DFT results

Experiment gives bulk SiO2 (P3221) an optical gap of 9.65 eV (low-loss EELS onset). We ran HSE06@PBE on the (010) surface of SiO2 [Pna21] (14.1 Å film) and found that its calculated E_gap is 5.72 eV. We ran rVV10 on ordered MgHf₀.₅Ti₀.₅O₃ [P4mm] and found that its calculated E_gap is 2.49 eV.